First-principles data

- MoPt4 (space group I4/m), (001) plane strained biaxially by -0.5%: DFT-r2SCAN a-axis lattice constant 6.205 angstrom, c lattice constant 3.927 angstrom, crystallographic density Dx 19.25 g/cc, average nearest-neighbor distance 2.744 angstrom, shortest Mo–neighbor distance in the first coordination shell 2.759 angstrom, maximum first-shell bond length around molybdenum 2.774 angstrom
- CdAlSiN3 (space group P21), (100) plane strained biaxially by -1.5%: DFT-HSE06 a-axis lattice constant 5.581 angstrom, b-axis lattice constant 4.974 angstrom, c lattice constant 5.595 angstrom, crystallographic density Dx 5.235 g/cc, average nearest-neighbor distance 1.837 angstrom, shortest Al–neighbor distance in the first coordination shell 1.846 angstrom
- ordered MgS0.5Te0.5 (space group I-42d): DFT-r2SCAN a-axis lattice constant 6.066 angstrom, c lattice constant 11.99 angstrom, crystallographic density Dx 3.135 g/cc, average nearest-neighbor distance 2.549 angstrom, shortest Te–neighbor distance in the first coordination shell 2.778 angstrom, maximum first-shell bond length around tellurium 2.778 angstrom
- MgHfIrAl (space group F-43m): DFT-r2SCAN a-axis lattice constant 6.388 angstrom, crystallographic density Dx 10.76 g/cc, average nearest-neighbor distance 2.766 angstrom
- Sr2Sn (space group Fm-3m), at 2 GPa: DFT-r2SCAN a-axis lattice constant 7.839 angstrom, crystallographic density Dx 4.053 g/cc, average nearest-neighbor distance 3.394 angstrom, shortest Sr–neighbor distance in the first coordination shell 3.394 angstrom, maximum first-shell bond length around strontium 3.394 angstrom, relative change in volume ΔV/V0 -6.294 % [experimental value: Sr2Sn (NiSiTi type, Pnma) at ambient pressure: density = 4.29 g/cm³ (X-ray diffraction)]
- CoB2O4 (space group C2/c): DFT-HSE06 (remark: not the ground state) a-axis lattice constant 9.366 angstrom, b-axis lattice constant 5.585 angstrom, c lattice constant 4.431 angstrom, crystallographic density Dx 4.340 g/cc, average nearest-neighbor distance 1.548 angstrom, β (conventional cell) 107.4 deg [experimental value: a = 9.346, b = 5.62, c = 4.433 Å (on the paper's own axes)]
- ordered Cd0.5Hg0.25Zn0.25S0.25Te0.75 (space group Amm2): DFT-r2SCAN a-axis lattice constant 4.412 angstrom, b-axis lattice constant 8.953 angstrom, c lattice constant 12.55 angstrom, crystallographic density Dx 6.068 g/cc, average nearest-neighbor distance 2.651 angstrom
- AgAlO2 (space group P63/mmc): DFT-r2SCAN a-axis lattice constant 2.880 angstrom, c lattice constant 12.26 angstrom, crystallographic density Dx 6.293 g/cc, average nearest-neighbor distance 1.966 angstrom, shortest Al–neighbor distance in the first coordination shell 1.917 angstrom, maximum first-shell bond length around aluminum 1.917 angstrom [experimental value: a = 2.896, c = 12.219 Å (structure determination)]
- SrGaB2O6 (space group R-3): DFT-r2SCAN a-axis lattice constant 4.856 angstrom, c lattice constant 16.64 angstrom, crystallographic density Dx 4.032 g/cc, average nearest-neighbor distance 1.545 angstrom, average nearest-neighbor distance for oxygen atoms 1.367 angstrom
- Ta2Nb2Ru (space group I4/mmm): DFT-PBEsol a-axis lattice constant 3.197 angstrom, c lattice constant 16.26 angstrom, crystallographic density Dx 12.96 g/cc, average nearest-neighbor distance 2.762 angstrom
- WMoSi2C4 (space group P3m1): DFT-r2SCAN a-axis lattice constant 3.101 angstrom, c lattice constant 11.04 angstrom, crystallographic density Dx 6.939 g/cc, average nearest-neighbor distance 1.922 angstrom
- Be3MgSeTe3 (space group R3m), uniaxially strained by -2.4% along [0001]: DFT-HSE06 a-axis lattice constant 4.035 angstrom, c lattice constant 39.40 angstrom, crystallographic density Dx 4.601 g/cc, average nearest-neighbor distance 2.382 angstrom, shortest Mg–neighbor distance in the first coordination shell 2.652 angstrom, maximum first-shell bond length around magnesium 2.737 angstrom